Computed values

formula	space group	case	functional	remark	ionization potential [eV]	expt.
Pt3S2Se4	-	2D sheet	rev-vdW-DF2	-	5.80	-
GeSe2	-	2D sheet	DFT (PBE)	-	4.92	-
ordered GaTe0.5Se0.5	-	neutral Te vacancy defect (site 3 of 3) in a sheet, cell size N_atoms = 36	DFT (PBE)	doubtful	5.28	-
beta-Si3N4	-	(0001) facet, 7.3-Å-thick slab	PBE+D3(BJ)	-	5.78	-
tetragonal SnSi2	#141	(100) facet, d_slab = 6.1 Å, hydrogen termination	HSEsol	-	4.92	-
α-PbO	#129	2D sheet, N = 2 layers	r2SCAN+rVV10	-	4.48	-
trigonal Cd2ZnS2Se	#156	(11-20) facet, 8.3-Å-thick slab	DFT (PBEsol)	-	5.90	-
orthorhombic In2GaP2As	#44	(100) facet, 8.3-Å-thick slab	DFT-LDA	-	5.31	-
ordered Mg0.5Zn0.5Se	-	(11-20) slab, t ≈ 10 Å, outermost Se atoms replaced with Te	DFT (PBEsol)	-	5.75	-
orthorhombic CsPbBr3	Pnma	(010) surface, 4.5 Å film	DFT (PBE)	-	6.40	CsPbBr3 (Pnma): ionisation energy 5.8 eV (film)
rhombohedral Al4C3	-	(11-20) facet, 8.4-Å-thick slab	DFT (PBEsol)	-	4.81	-
monoclinic ordered ZnS0.75Se0.25	#8	(010) facet, 3.9-Å-thick slab	DFT-LDA	-	6.38	-